[PBE] FeZnO₂ (C2/m), on the lattice of FeNiO2 (remark: doubtful): density of states within about 0.4 eV of the Fermi level = 0.517 states/eV per atom
[MACE-MPA-0 (machine-learned potential)] Pb2ZrSnO6 (R3m) (remark: without LO-TO splitting): highest zone-center phonon frequency = 718 cm⁻¹
[r²SCAN+D3(BJ)] In2SeS (Pm): volume = 28.1 Å³ per atom
[r2SCAN] Bi3AsSeTe5 (Cm): formation energy = -0.21 eV per atom
[SevenNet-l3i5+D3(BJ) (machine-learned potential)] ordered K₀.₅Na₀.₅O₄I (R3̄m): lowest optical phonon at the zone centre (negative if imaginary) = 39.32 cm⁻¹
[GFN1-xTB (tight binding)] Zr3PtS8 (R-3m), -2% biaxial strain in the (11-20) plane (remark: doubtful): mean electron effective mass = 0.80 electron masses
[r2SCAN] In3GaSe3S, sheet, +1.5% biaxial strain in its plane: ionization potential = 6.19 eV
[PBE] CsTlBr₃ (Pm3̄m), +3% uniaxial strain along [110], other dimensions held: mean distance to the nearest neighbour = 3.198 Å, shortest distance from Cs to its first shell of neighbours = 4.154 Å, longest distance from Cs to its first shell of neighbours = 4.279 Å
[PBE] LaYAl₂O₆ (P4/mmm) (remark: doubtful: it includes the strain energy of another functional's geometry): formation energy = -3.39 eV per atom
[MACE-MPA-0 (machine-learned potential)] 2H-germanium: volume = 23.6 Å³ per atom [measured: Ge (Fd-3m): volume = 22.63 Å³/atom (diffraction)]
[LDA] selenium monobromide (Aea2), at 8 GPa (remark: doubtful: the gap is so narrow that the bands may be inverted): mean electron effective mass = 0.36 electron masses
[HSE06@PBE] ordered W₀.₅Mo₀.₅Se₂ (P6̄m2), +1% biaxial strain in the (0001) plane: calculated smallest direct gap = 1.821 eV [measured: unstrained W0.5Mo0.5Se2 (alloy, P63/mmc): smallest direct gap = 1.6 eV (80 K, reflectance)]
[PBEsol] AlCNi3 (Pm-3m), -0.75% biaxial strain in the (001) plane: volume = 10.3 Å³ per atom
[BLYP] Sn2GeSiO8 (Pmmm), +3% shear strain between [010] and [100]: energy relative to the unstrained cell = 3.338 meV/atom, shear stress = 3.097 GPa
[PBE] In2PO5 (P-1), -1% biaxial strain in the (001) plane: calculated band gap = 2.41 eV
[HSE06] TaNbO5 (P21/m): calculated band gap = 3.51 eV